DFT results

r2SCAN predicts that rock-salt CaO (space group Fm-3m, #225) (at 4 GPa) has an average volume per atom of 13.5 Å^3/atom. When CaO (Fm-3m) at ambient pressure is measured, the volume is 13.95 Å³/atom (298 K, diffraction). PBEsol predicts that orthorhombic SrTiO3 (space group Amm2, #38) (+1% biaxial strain in the (010) plane) has an average volume per atom of 12.0 Å^3/atom. Measurements on unstrained SrTiO3 (Pm-3m) find a volume of 11.91 Å³/atom (diffraction).